crystal & symmetry & case & theory & remark & result & measured \\
\hline
AlBN$_2$ & - & thin film exposing the (11$\bar{2}$0) face, ~7 Å thick, indexed on the ordered crystal's axes, outermost Al replaced by In & DFT (PBE) & - & EA 3.37 eV & - \\
gallium(III) arsenide(110) surface & - & thickness t = 22.0 Å & SCAN & doubtful: it includes the strain energy of another functional's geometry & surface energy per unit area 0.72 J/m^2 & surface energy = 0.86 J/m² (zinc-blende, (110) face) \\
GaAlP$_2$ & Cm & - & DFT (PBEsol) & - & formation enthalpy -0.29 eV/atom & - \\
scandium phosphide & P6$_3$/mmc & - & DFT (PBEsol) & - & density of states N(E) averaged over approximately E$_F$ ± 0.2 eV 0.155 states/eV per atom & - \\
SnGe & R-3m & Ga substituting for Sn, 1 in 14 & optB88-vdW & doubtful: it includes the strain energy of another functional's geometry & substitution energy E$_{sub}$ 0.03 eV & - \\
Na2LaLuS4 & C2/m & (010) surface, 6.1 Å film & DFT (PBE) & - & mean nearest-neighbor separation 2.702 Å; height difference between the highest and lowest nuclei in the film 4.213 Å; minimum interatomic distance 2.534 Å & - \\
Ti$_2$LaKO$_6$ & I$\bar{4}$2m & - & DFT-LDA & doubtful & harmonic mean of the directional hole effective masses 1.148 m_0 & - \\
Cd$_5$MgSe$_6$ & P3m1 & neutral cadmium vacancy defect (Vac$_{\mathrm{Cd}}$) (site 4 of 5), 48-atom simulation cell & r2SCAN meta-GGA & - & average outward movement of the atoms coordinating the defect site -0.161 Å; greatest distance moved by any host atom 0.272 Å & - \\
Ti$_2$SiGe(010) surface & Cmmm & thickness t = 8.6 Å & DFT (PBE) & - & density of states N(E) averaged over approximately E$_F$ ± 0.2 eV 0.744 states/eV per atom & - \\
In$_4$SbAs$_3$ & P$\bar{4}$3m & - & RPBE+D3 & - & theoretical VBM–CBM gap 0.00 eV & - \\
GeSi$_9$ & Cm & indium on the silicon site (In$_{\mathrm{Si}}$) (site 1 of 9), 1/27 substitution & mBJ & doubtful: the k-points may have missed a band edge, or a crossing of bands & theoretical largest E$_g$ near the Fermi energy 1.086 eV & - \\
nickel thiophosphate & C2/m & - & MACE-MPA-0 (machine-learned potential) & not the ground state; doubtful: it includes the strain energy of another functional's geometry & formation enthalpy -0.18 eV/atom & - \\
CuLiH$_2$ & I$\bar{4}$2d & - & DFT (PBE) & - & theoretical minimum direct band gap 2.586 eV & - \\
BiBa$_2$SbO$_4$Cl$_2$ & Amm2 & neutral oxygen vacancy defect (Vac$_{\mathrm{O}}$), relative to the pure elements, supercell of 30 atoms & DFT (PBEsol) & doubtful: it includes the strain energy of another functional's geometry & E$_{form}$ 3.94 eV & - \\
Bi$_2$MnTe$_4$ & R$\bar{3}$m & - & PBE+D3(BJ) & - & average volume per atom 30.5 Å³/atom & volume = 31.69 Å³/atom (diffraction) \\
CoFeSi$_4$ & R$\bar{3}$m & - & DFT-LDA & - & density of states N(E) averaged over approximately E$_F$ ± 0.2 eV 0.601 states/eV per atom & - \\
Hf$_2$SrBaO$_6$ & P4/mmm & - & r2SCAN meta-GGA & - & lattice parameter a 4.134 Å; cell parameter along the c axis 8.268 Å; density 7.965 g/cm3; mean nearest-neighbor separation 2.229 Å; average distance from Sr to its 12 nearest neighbors 2.899 Å & - \\
rock-salt PbTe & Fm-3m & (001) surface, 16.4 Å film & HSE06 hybrid DFT & - & theoretical VBM–CBM gap 1.29 eV & bulk PbTe (rock salt, Fm-3m): band gap = 0.32 eV (300 K, earlier experiment) \\
H$_2$MnO$_2$ & C2/m & neutral hydrogen vacancy defect (Vac$_{\mathrm{H}}$), relative to the pure elements, supercell of 30 atoms & rev-vdW-DF2 & - & E$_{form}$ 0.15 eV & - \\
ordered TiMo$_{0.5}$W$_{0.5}$S$_{4}$ & No. 6 & - & rev-vdW-DF2 & - & density of states N(E) averaged over approximately E$_F$ ± 0.4 eV 0.299 states/eV per atom; mixing enthalpy with respect to R3m TiMoS$_4$ and R3m TiWS$_4$ -1.194 meV per atom & - \\
AlGaNP & Pmm2 & neutral aluminum vacancy defect (Vac$_{\mathrm{Al}}$), 32-atom simulation cell & r2SCAN meta-GGA & doubtful & density of states N(E) averaged over approximately E$_F$ ± 0.4 eV 0.140 states/eV per atom & - \\
Tl$_2$Au & I4/mcm & neutral gold vacancy defect (Vac$_{\mathrm{Au}}$), Tl-rich environment, 24 atoms per supercell & DFT (PBEsol) & - & E$_{form}$ 0.29 eV & - \\
orthorhombic ZnSb & Pbca & (001) surface, 4.0 Å film & HSE06@PBE & - & ionization potential (IP) 4.81 eV & - \\
alpha-lead monoxide & P4/nmm & two-dimensional crystal, 2L & DFT-LDA & - & EA 2.65 eV & - \\